Calculated properties

According to r2SCAN, AlN (Fm-3m) (at 20 GPa) has a volume of 7.7 Å³ per atom. In the lab, AlN (P63mc) at ambient pressure shows a volume of 10.43 Å³/atom (diffraction).

At the r2SCAN level, BaZnOS (P3m1) shows a volume of 21.4 Å³ per atom. Experiment gives BaZnOS (Cmcm) a volume of 19.47 Å³/atom (240 K, diffraction).

According to r2SCAN+rVV10, ordered Ge0.4Si0.6 (Cm) has a volume of 21.0 Å³ per atom.

At the LDA level, MgTaN2 (I41/amd) shows a volume of 9.9 Å³ per atom.

At the HSE06 level, ordered PbSe0.5Te0.5 (P4/nmm) (+0.8% biaxial strain in the (001) plane) shows a volume of 32.6 Å³ per atom.

According to PBEsol, Hf3Au (Pm-3n) has a volume of 19.6 Å³ per atom.

According to r2SCAN+rVV10, CaTaO3 (Imma) has a volume of 12.2 Å³ per atom.

At the HSE06 level, SrSnSSe (P4/mmm) shows a volume of 27.7 Å³ per atom.

At the HSE06 level, CuNb2Sb3 (P-4m2) (+0.75% uniaxial strain along [001]) shows a volume of 19.6 Å³ per atom.

According to PBEsol, Sr2MoH2 (Fmmm) has a volume of 21.2 Å³ per atom.

At the r2SCAN level, ordered K0.5Na0.5PbBr3 (R3) (+2.4% uniaxial strain along [1-100]) shows a volume of 36.2 Å³ per atom.

According to LDA, gamma-InSe (R3m) has a volume of 27.9 Å³ per atom.

According to r2SCAN, ordered Ba2Zn0.5Cd0.5 (Cmmm) has a volume of 45.8 Å³ per atom.

At the HSEsol level, In2Se (P-3m1) shows a volume of 26.5 Å³ per atom.

At the PBEsol level, AlBN2 (Pmn21) shows a volume of 8.0 Å³ per atom.

According to HSEsol, CuMgAs (P63mc) has a volume of 19.2 Å³ per atom. Experimentally, CuMgAs (P4/nmm) has a volume of 16.31 Å³/atom (diffraction).

According to SG4, AlNb4 (C2/m) has a volume of 17.2 Å³ per atom.

According to HISS+SOC, chalcopyrite MgGeP2 (+2% biaxial strain in the (100) plane) has a volume of 22.2 Å³ per atom.

According to LDA, Ca2AgCd (Fm-3m) has a volume of 23.8 Å³ per atom.

According to vdW-DF3-opt1, V5Pt (Cmmm) has a volume of 13.3 Å³ per atom.

According to LDA, Li3Sn (Fm-3m) (at 3 GPa) has a volume of 15.1 Å³ per atom.

At the SevenNet-0 (machine-learned potential) level, WMo2AlC2 (P63/mmc) shows a volume of 12.3 Å³ per atom.

According to SevenNet-0 (machine-learned potential), ordered In0.25Al0.75P0.25Sb0.75 (R3m) has a volume of 29.3 Å³ per atom.

At the HSE06 level, FeIrCu2 (P4mm) (remark: not the ground state) shows a volume of 12.9 Å³ per atom.

According to PET-OMat-S (machine-learned potential), Ruddlesden-Popper Ba2SnO4 (I4/mmm) has a volume of 17.1 Å³ per atom. As measured, it has a volume of 16.17 Å³/atom (diffraction).

At the PBEsol level, ScCu4Al (F-43m) shows a volume of 13.5 Å³ per atom.

According to HSE06+D3, ordered GaTe0.5Se0.5 (R3m) (-1.5% biaxial strain in the (0001) plane) has a volume of 28.0 Å³ per atom.

According to PET-OMAD-S (machine-learned potential), ScGe2 (Cmcm) has a volume of 17.7 Å³ per atom.

At the LAK level, beta-Nb2N shows a volume of 13.9 Å³ per atom.

At the HISS+SOC level, ordered ZnS0.8Te0.2 (R3m) shows a volume of 21.2 Å³ per atom.

At the r2SCAN-L level, CsScO2 (P4/nmm) shows a volume of 19.2 Å³ per atom.

At the SevenNet-0 (machine-learned potential) level, CaLa7Zn2 (Amm2) shows a volume of 33.3 Å³ per atom.